| Compound | Symmetry | Case | Method | Atomic volume [A^3/atom] | lab value |
|---|---|---|---|---|---|
| WC-type HfS | - | - | r2SCAN meta-GGA | 17 | - |
| InN | - | - | PET-OMAD-S (machine-learned potential) | 16 | volume 15.39 Å³/atom (diffraction) |
| SnSi₃ | #156 | +1% biaxial strain parallel to (0001) | r2SCAN meta-GGA | 24 | - |
| inverse perovskite K₃AuO | - | - | PET-OMat-S (machine-learned potential) | 30 | volume 28.78 Å³/atom (diffraction) |
| NaAlSi | P4/nmm | at 2 GPa | DFT-LDA | 19 | NaAlSi (P4/nmm) at ambient pressure: volume 21.03 Å³/atom (diffraction) |
| rutile-type PdF₂ | - | - | DFT (PBE) | 14 | volume 13.87 Å³/atom (diffraction) |
| CdZn3S4 | Cm | - | Stillinger-Weber (force field) | 21 | - |
| Os | #194 | at a pressure of 1.5 GPa | PET-OMAD-S (machine-learned potential) | 14 | Os (P63/mmc) at ambient pressure: volume 13.99 Å³/atom (diffraction) |
| cubic NaCaF₃ | - | - | r2SCAN meta-GGA | 17 | - |
| AlB2-type VB₂ | - | uniaxial [112̄0] strain of +1.5% | AM05 | 8 | unstrained VB2 (P6/mmm): volume 7.93 Å³/atom (295 K, diffraction) |
| Ta₃NbRu₄Sb₄ | #215 | - | DFT (PBEsol) | 19 | - |
| wurtzite BP | - | - | DFT (PBE) | 12 | BP (F-43m): volume 11.77 Å³/atom (diffraction) |
| hcp Al | P63/mmc | - | r2SCAN meta-GGA | 16 | Al (Fm-3m): volume 16.60 Å³/atom (diffraction) |
| Sr₂PbO₃ | #71 | - | r2SCAN meta-GGA | 18 | - |
| PdAgSnSb | #156 | - | r2SCAN meta-GGA | 22 | - |
| omega-phase Ti | - | uniaxial [11̄00] strain of +1% | EAM (force field) | 18 | unstrained Ti (P63/mmc): volume 17.64 Å³/atom (diffraction) |
| LiO₃Br | #160 | - | SevenNet-0 (machine-learned potential) | 17 | - |
| L11 PtCu | #166 | - | r2SCAN meta-GGA | 14 | - |
| B2 LuMg | Pm-3m | - | optB88-vdW | 25 | volume 25.33 Å³/atom (diffraction) |
| Hf₂TaNbC₄ | #123 | - | DFT (PBE) | 12 | - |
| Be₂C | #225 | uniaxial [111] strain of +1.6% | DFT (PBEsol) | 7 | unstrained Be2C (Fm-3m): volume 6.77 Å³/atom (diffraction) |
| galena (PbS) | - | at a pressure of 3 GPa | DFT (PBEsol) | 25 | PbS (Fm-3m) at ambient pressure: volume 25.91 Å³/atom (150 K, diffraction) |
| AlB2-type HfB₂ | #191 | - | DFT (PBE) | 10 | volume 9.90 Å³/atom (diffraction) |
| cubic BAs | - | at a pressure of 5 GPa | GFN1-xTB (tight binding) | 13 | BAs (F-43m) at ambient pressure: volume 13.63 Å³/atom (diffraction) |
| fluorite-type ScH2 | Fm-3m | - | r2SCAN meta-GGA | 9 | volume 9.12 Å³/atom (diffraction) |
| GaN | - | -1.6% biaxial strain parallel to (112̄0) | PBE+D3 | 11 | unstrained GaN (P63mc): volume 11.52 Å³/atom (diffraction) |
| InGaN2 | R3m | +1.2% uniaxial strain along [0001] | PET-OMat-S (machine-learned potential) | 14 | - |
| RuIrNiAl₃ | #99 | - | DFT-LDA | 13 | - |
| NaCl-type BaSe | - | - | DFT (PBEsol) | 35 | volume 35.94 Å³/atom (diffraction) |
| tr3-CaSi₂ | - | uniaxial [11̄00] strain of +2.4% | DFT (PBEsol) | 22 | unstrained CaSi2 (P-3m1): volume 22.25 Å³/atom (diffraction) |
| InGa₂AlP₄ | #115 | - | PBE+D4 | 22 | - |
| hexagonal LiO | - | at a pressure of 1.5 GPa | PET-MAD-S 1.6+D3(BJ) (machine-learned potential) | 8 | LiO (P63/mmc) at ambient pressure: volume 8.37 Å³/atom (diffraction) |